Q: What does HSEsol give for Ag2 Au1 Hf1 [I4/mmm, #139] (remark: without LO-TO splitting)?
A: The highest Γ-point phonon frequency is 171 cm-1.

Task: estimate the r2SCAN meta-GGA result for Ba2 Cu1 Ge6 Ir1 [Amm2, #38] (remark: without LO-TO splitting).
Answer: highest Γ-point phonon frequency 225 cm-1

Task: estimate the DFT (PBEsol) result for Ge1 Hf1 O4 [Cmmm, #65] (remark: without LO-TO splitting).
Answer: highest Γ-point phonon frequency 797 cm-1

Task: estimate the PET-MAD-S 1.6 (machine-learned potential) result for C15 TaV2 [Fd-3m, #227] (+1.6% biaxial strain in the (111) plane) (remark: without LO-TO splitting).
Answer: highest Γ-point phonon frequency 308 cm-1

Task: estimate the DFT (PBEsol) result for Al5 Cu1 [P-3m1, #164] (remark: without LO-TO splitting).
Answer: highest Γ-point phonon frequency 320 cm-1

Q: What does rVV10 give for Se3 Sn1 Te1 Zr1 [P3m1, #156] (on the lattice of ZrPtSe3Te) (remark: without LO-TO splitting)?
A: The highest Γ-point phonon frequency is 233 cm-1.

Experimentally, Mg1 O4 S1 (Pnma) at ambient pressure has a highest zone-centre phonon of 1256 cm⁻¹ (powder, Raman spectroscopy).
Q: What does DFT (PBEsol) give for Mg1 O4 S1 [Cmcm, #63] (at 5 GPa) (remark: without LO-TO splitting)?
A: The highest Γ-point phonon frequency is 1272 cm-1.

Task: estimate the r2SCAN meta-GGA result for Hg4S2SeTe [I-4] (remark: without LO-TO splitting).
Answer: highest Γ-point phonon frequency 252 cm-1